SevenNet-0 (machine-learned potential) predicts that FeCr2S4 (Fd-3m) (at 5 GPa) has an atomic volume of 15.3 Å3/atom. Measurements on FeCr2S4 (Fd-3m) at ambient pressure find a volume of 17.83 Å³/atom (diffraction).
PBEsol gives W3SeO12 (No. 25) an atomic volume of 13.4 Å3/atom.